Compound	Symmetry	measured	Method	Average volume per atom [A^3/atom]
InLaO₃	P6₃/mmc	InLaO3 (Pnma): volume = 13.97 Å³/atom (295 K, diffraction)	r2SCAN+D3(BJ)	15.6